formula  symmetry  case  functional  remark  result  observed
B2NP  P3m1  -  N12  doubtful  static dielectric constant 10  -
tetragonal MnFeAl2  P4/mmm, tetragonal  +2% biaxial strain in the (100) plane  LDA (VWN)  -  computed band gap 0.0 eV  -
matlockite-type PbFI  -  -  HSE06  -  volume 29 Å³ per atom  volume = 26.33 Å³/atom (293 K, diffraction)
stannite Cu2HgSiTe4  -  +3% biaxial strain in the (110) plane  PET-MAD-S 1.6+D3(BJ) (machine-learned potential)  -  volume 29 Å³ per atom  -
tetragonal SrCaLa4In2N2  I4/mmm, tetragonal  -  LDA  -  density of states within about 0.4 eV of the Fermi level 0.600 states/eV per atom  -
Zr3C2N  P-3m1  -  HSEsol+SOC  -  density of states within about 0.2 eV of the Fermi level 0.138 states/eV per atom  -
hexagonal Ti4AuC2S  P-6m2, hexagonal  -  OFR2  -  density of states within about 0.2 eV of the Fermi level 0.612 states/eV per atom  -
Ga2AlAs3  P-3m1  -  MS1  -  volume 19 Å³ per atom  -
LaTi2CoIr  Cmcm  -  BLYP  doubtful: it includes the strain energy of another functional's geometry  formation energy -0.7 eV per atom  -
hexagonal BaZnOTe  P63mc, hexagonal  -  PBEsol  -  lowest optical phonon at the zone centre (negative if imaginary) 38.50 cm⁻¹; mean electronic relative permittivity 6.252; long-wavelength refractive index (mean over directions) 2.500; birefringence (extraordinary less ordinary index) -0.368  -
rhombohedral NiGaF6  R-3, rhombohedral  -  CHGNet 0.3.0 (machine-learned potential)  -  shear modulus (Hill average) 26.33 GPa; Young's modulus (Hill average) 64.96 GPa; elastic constant C11 67.62 GPa; elastic constant C12 11.57 GPa; elastic constant C13 35.78 GPa; elastic constant C33 76.88 GPa  -
tetragonal Ba2CaSiO5  P-42m, tetragonal  -  MACE-MPA-0 (machine-learned potential)  doubtful: the cell and its end members may not have kept one structure  energy of mixing from Ba3SiO5 and Ca3SiO5 in the P-43m structure 58.63 meV/atom  -
tetragonal RbLiMgS2  I-4m2, tetragonal  -  LDA  -  hole mass (harmonic mean over directions) 1.341 m_e  -
rhombohedral VS2  R-3m, rhombohedral  -  LDA  -  density of states within about 0.2 eV of the Fermi level 0.824 states/eV per atom; mean Fermi velocity 2.647 10⁵ m/s; largest spin moment on one atom 0.000 μB  -
ZrV2O4  Imma  -  HSE06+BSE  -  binding energy of the lowest direct exciton 0.519 eV  -
Ga5PAsSb3  R3m  +1% uniaxial strain along [11-20]  PBEsol  -  energy relative to the unstrained cell 0.599 meV/atom; uniaxial stress, positive in tension 0.780 GPa  -
orthorhombic V5Al  Cmmm, orthorhombic  at 15 GPa  rMS-RPBEl  -  density of states within about 0.2 eV of the Fermi level 0.988 states/eV per atom  -
tetragonal Ru5Ni  P4/mmm, tetragonal  -  PBEsol  -  volume 13 Å³ per atom  -
orthorhombic VW3CN3  Pmm2, orthorhombic  -  PET-OMat-S (machine-learned potential)  -  bulk modulus 359 GPa  -
WC-type ZrTe  -  +1.6% biaxial strain in the (10-10) plane  LDA  -  density of states within about 0.2 eV of the Fermi level 0.133 states/eV per atom; energy relative to the unstrained cell 6.965 meV/atom; mean in-plane stress, positive in tension 3.044 GPa  -
post-perovskite MgGeO3  Cmcm, orthorhombic  +2% biaxial strain in the (010) plane, other dimensions held  rigid-ion Morse (force field)  -  energy relative to the unstrained cell 12.07 meV/atom; mean in-plane stress, positive in tension 9.796 GPa  -
trigonal SrSn2Se3  P-3m1, trigonal  -  PBEsol  without LO-TO splitting  highest zone-center phonon frequency 164 cm⁻¹  -
hexagonal BN  -  +1.5% uniaxial strain along [1-100]  GW (G0W0 from r2SCAN)  -  computed band gap 6.0 eV  unstrained BN (hexagonal, P63/mmc): band gap = 6.4 eV (approximate)
gamma-TiAl  P4/mmm, tetragonal  -  PET-OMAD-S (machine-learned potential)  -  bulk modulus 107 GPa  TiAl (γ, P4/mmm): bulk modulus = 111 GPa
tetragonal Rb2PdF5  P4/mmm, tetragonal  at 5 GPa  r2SCAN  -  density of states within about 0.2 eV of the Fermi level 0.064 states/eV per atom  -
NbAu3  P63/mmc  -  PBEsol  -  bulk modulus 187 GPa  -
KAg2PSe4  I-42m  -  CAM-B3LYP+SOC  -  computed band gap 4.2 eV  -
RbAsCl3F  P1  -  WC  doubtful: it includes the strain energy of another functional's geometry  energy of mixing from RbAsF4 and RbAsCl4 in the C2 structure 0.820 meV/atom  -
orthorhombic CaAg4P2  Cmmm, orthorhombic  at 2.5 GPa  TPSS  -  density of states within about 0.2 eV of the Fermi level 0.251 states/eV per atom  -
2H-TaSe2  P63/mmc, hexagonal  +1.12% shear strain between [1-100] and [0001]  rVV10  -  density of states within about 0.2 eV of the Fermi level 0.866 states/eV per atom; energy relative to the unstrained cell 0.063 meV/atom; shear stress 0.077 GPa  -
rhombohedral LaLuS2  R-3m, rhombohedral  -  r2SCAN  without LO-TO splitting  highest zone-center phonon frequency 293 cm⁻¹  -
I3BrCl4  Pm  -  rVV10  -  hole mass (harmonic mean over directions) 1.552 m_e; shear modulus (Hill average) 4.88 GPa; Young's modulus (Hill average) 12.91 GPa; highest zone-centre vibration of the computed cell 276.5 cm⁻¹; energy of mixing from ICl and BrCl in the Cm structure 10.31 meV/atom; Poisson's ratio (Hill average) 0.323  -